Computed values

Heusler Co2MnSb (Fm-3m)
functional: PET-OMat-S (machine-learned potential)
remark: without LO-TO splitting
highest optical phonon frequency at Γ: 225 cm^-1

Ni3Ge (#194), -2.4% uniaxial strain along [1-100]
functional: DFT (r2SCAN)
remark: without LO-TO splitting
highest optical phonon frequency at Γ: 307 cm^-1

Co4AgNb (#216), on the lattice of NbAgCu4
functional: PET-OMat-S (machine-learned potential)
remark: without LO-TO splitting
highest optical phonon frequency at Γ: 296 cm^-1

HfSc2O5 (#63)
functional: PET-MAD-S 1.6 (machine-learned potential)
remark: without LO-TO splitting
highest optical phonon frequency at Γ: 740 cm^-1

Sn3HgSeTe3 (Amm2)
functional: PET-MAD-S 1.6 (machine-learned potential)
remark: without LO-TO splitting
highest optical phonon frequency at Γ: 148 cm^-1

Ga4N3As (#156)
functional: DFT (PBEsol)
remark: without LO-TO splitting
highest optical phonon frequency at Γ: 628 cm^-1

In2Se5S (P1), +2% uniaxial strain along [001]
functional: rVV10
remark: without LO-TO splitting
highest optical phonon frequency at Γ: 264 cm^-1

TiCu2F6 (#162)
functional: DFT (PBEsol)
remark: without LO-TO splitting
highest optical phonon frequency at Γ: 500 cm^-1

L10 FeNi (#123)
functional: HISS
remark: doubtful: the cell isn't fully relaxed; without LO-TO splitting
highest optical phonon frequency at Γ: 256 cm^-1

In2AlP2Sb (P3m1)
functional: DFT (PBEsol)
remark: without LO-TO splitting
highest optical phonon frequency at Γ: 419 cm^-1

In2CaO4 (#63), +1.5% biaxial strain in the (100) plane
functional: SevenNet-l3i5+D3(BJ) (machine-learned potential)
remark: without LO-TO splitting
highest optical phonon frequency at Γ: 580 cm^-1

MgZnGeS4 (I-4), +2.4% uniaxial strain along [110]
functional: DFT (PBEsol)
remark: without LO-TO splitting
highest optical phonon frequency at Γ: 379 cm^-1

ordered BaMg0.5Cd0.5ZnSe3 (#12), -0.8% biaxial strain in the (010) plane
functional: DFT (PBEsol)
remark: without LO-TO splitting
highest optical phonon frequency at Γ: 252 cm^-1

Au3Pt2Sr (#191)
functional: DFT (PBEsol)
remark: without LO-TO splitting
highest optical phonon frequency at Γ: 199 cm^-1

AlAuZr (#194)
functional: HSEsol
remark: without LO-TO splitting
highest optical phonon frequency at Γ: 344 cm^-1

ZnFe6Ge (#123), +1.6% biaxial strain in the (001) plane
functional: SevenNet-0 (machine-learned potential)
remark: without LO-TO splitting
highest optical phonon frequency at Γ: 228 cm^-1

LuLiC (#216)
functional: DFT (PBEsol)
remark: without LO-TO splitting
highest optical phonon frequency at Γ: 485 cm^-1

Ga3NPAs (Imm2)
functional: PET-OMAD-S (machine-learned potential)
remark: without LO-TO splitting
highest optical phonon frequency at Γ: 454 cm^-1

ErRbTe2 (#166)
functional: MACE-MPA-0 (machine-learned potential)
remark: without LO-TO splitting
highest optical phonon frequency at Γ: 128 cm^-1

GaIr2Mg (#123)
functional: DFT (r2SCAN)
remark: without LO-TO splitting
highest optical phonon frequency at Γ: 355 cm^-1

ZrS2 (R-3m), at 1 GPa
functional: rev-vdW-DF2
remark: without LO-TO splitting
highest optical phonon frequency at Γ: 320 cm^-1
measured: ZrS2 (1T trigonal, P-3m1) at ambient pressure: highest zone-centre phonon = 334 cm⁻¹ (300 K, micro-Raman spectroscopy)

SiHF3 (#36), at 3 GPa
functional: HSE06+D3
remark: without LO-TO splitting
highest optical phonon frequency at Γ: 2444 cm^-1

InCo2Cr Heusler alloy, on the lattice of TiCo2In
functional: DFT (r2SCAN)
remark: without LO-TO splitting
highest optical phonon frequency at Γ: 229 cm^-1

TaZrV2N4 (Pmm2)
functional: DFT (PBEsol)
remark: without LO-TO splitting
highest optical phonon frequency at Γ: 718 cm^-1